Simulation summary

Cs4Fe2O5 (space group C2/c); r2SCAN meta-GGA; net moment: 0.00 μB/atom
FeSe (space group #194), keeping the MnSe lattice; GGA-PBE; net moment: 0.00 μB/atom
ZrH (space group #131), keeping the TiH lattice; LDA (VWN); theoretical band gap: 0.00 eV
LiCuAsCl (space group #59), keeping the LiAgAsCl lattice; PBE+D3; density of states within about 0.2 eV of the Fermi level: 0.256 states/eV per atom
anatase (TiO$_2$), (110) in-plane biaxial strain of -1%; GGA-PBEsol; volume: 11.2 Å³/atom; vs experimental value: unstrained TiO2 (I41/amd): volume 11.17 Å³/atom (diffraction)
BaSr2Sn3O9 (space group P4/mmm), +0.8% uniaxial strain along [110]; optB88-vdW; theoretical band gap: 1.13 eV
BaTi$_2$NbO$_6$ (space group #155), at 6 GPa; r2SCAN meta-GGA; density of states within about 0.2 eV of the Fermi level: 0.774 states/eV per atom
CaB$_6$ (space group #221); r2SCAN+D3(BJ); theoretical band gap: 0.00 eV; vs experimental value: band gap 1.15 eV (cubic hexaboride, single crystal, ARPES combined with RIXS and x-ray absorption)
In$_3$Al$_3$P$_5$As (space group #156); GGA-PBEsol; lattice constant a: 4.021 Å; lattice constant c: 19.91 Å; density: 3.902 g/cm³; mean distance to the nearest neighbour: 2.439 Å
β-InSe, (0001) in-plane biaxial strain of -4.5%; DFT-LDA; mean electron mass: 0.10 m_e; vs experimental value: unstrained InSe (phase not stated): electron mass 0.143 m_e
Ba2SbI (space group P4/mmm), +1.6% biaxial strain in the (001) plane; revPBE+D3(BJ) (remark: doubtful); density of states within about 0.2 eV of the Fermi level: 0.081 states/eV per atom
MgAl (space group R-3m), +1.5% uniaxial strain along [1-100], other dimensions held; MS2; theoretical band gap: 0.00 eV; vs experimental value: unstrained MgAl (phase not stated): band gap 0 eV (metallic, no gap)
WHf$_2$ZrS$_5$Se$_3$ (space group #6); PBE+D3(BJ); density of states within about 0.4 eV of the Fermi level: 0.405 states/eV per atom
Ta$_2$Nb$_2$VN$_5$ (space group #12); GGA-PBE; volume: 10.6 Å³/atom
hexagonal CdTe; GGA-PBE; bulk modulus: 36 GPa; vs experimental value: CdTe (cubic ZnS type, F-43m): bulk modulus 42 GPa (mean cation polyhedral modulus, equals crystal's by symmetry)
HfMoN$_2$ (space group #164); SevenNet-l3i5 (machine-learned potential); energy of formation: -0.89 eV/atom
V$_7$FeO$_{12}$F$_4$ (space group #38); PBE+U; largest spin moment on one atom: 4.330 μB
LuIn$_2$AlO$_6$ (space group #146); GGA-PBE (remark: doubtful); hole mass (harmonic mean over directions): 2.752 m_e
HgZn$_2$Se$_3$ (space group #71), at 2.5 GPa; GGA-PBEsol; longest distance from Se to its first shell of neighbours: 2.818 Å; change in volume: -2.969 %
2H-SiC (space group P63mc), +1% biaxial strain in the (0001) plane; PET-OMAD-S (machine-learned potential); energy relative to the unstrained cell: 3.876 meV/atom; mean in-plane stress, positive in tension: 5.796 GPa
BaZrAl$_4$Ge$_4$ (space group #10), (001) in-plane biaxial strain of -1.5%; PET-OMAD-S (machine-learned potential); energy relative to the unstrained cell: 2.977 meV/atom; mean in-plane stress, positive in tension: -1.524 GPa
rhombohedral KO$_3$I; PBE+D3(BJ); mean electronic relative permittivity: 4.068; long-wavelength refractive index (mean over directions): 2.017; birefringence (extraordinary less ordinary index): -0.166; vs experimental value: KO3I (monoclinic): refractive index 1.828 (single crystal, at 589 nm, middle principal value)
Si$_2$CSn (space group #25), at 10 GPa; revTPSS; density of states within about 0.2 eV of the Fermi level: 0.228 states/eV per atom; mean Fermi velocity: 8.722 10⁵ m/s
Co$_2$FeSi (space group #225); r2SCAN meta-GGA; density of states within about 0.2 eV of the Fermi level: 0.173 states/eV per atom; mean Fermi velocity: 9.162 10⁵ m/s; spin polarisation near the Fermi level: 65.47 %; largest spin moment on one atom: 3.088 μB; vs experimental value: ordered moment 2.6 μB (L2_1 full Heusler, for Fe, 300 K, XMCD at L2)
GeBi$_2$Te$_4$, two-dimensional crystal, +2% uniaxial strain along the shortest lattice vector; GGA-PBE; energy relative to the unstrained cell: 1.923 meV/atom; uniaxial stress, positive in tension: 1.413 N/m
Nb2SiS (space group Imm2), on the lattice of Nb2GeS; revTPSS; theoretical band gap: 0.00 eV
SnGe (space group #53), (001) in-plane biaxial strain of -0.5%; GFN1-xTB (tight binding); energy relative to the unstrained cell: 0.244 meV/atom; mean in-plane stress, positive in tension: -0.364 GPa
Na$_2$LiSbO$_4$ (space group #187), (0001) in-plane biaxial strain of +0.5%; GGA-PBEsol; volume: 13.0 Å³/atom
C15 CaIr$_2$; PET-OMat-S (machine-learned potential); longitudinal speed of sound in a polycrystal: 4.381 km/s; transverse speed of sound in a polycrystal: 2.186 km/s; elastic Debye temperature: 278.0 K
Bi6Te5Se (space group P3m1), +2% uniaxial strain along [1-100], other dimensions held; DFT-LDA; energy relative to the unstrained cell: 3.340 meV/atom; uniaxial stress, positive in tension: 1.617 GPa
HgSbO$_2$ (space group #166); GGA-PBE (remark: doubtful); density: 6.507 g/cm³; lattice constant c: 26.83 Å
NaLaRu$_2$O$_6$ (space group #121), (001) in-plane biaxial strain of +0.8%; SevenNet-0 (machine-learned potential); energy relative to the unstrained cell: 0.751 meV/atom; mean in-plane stress, positive in tension: 1.251 GPa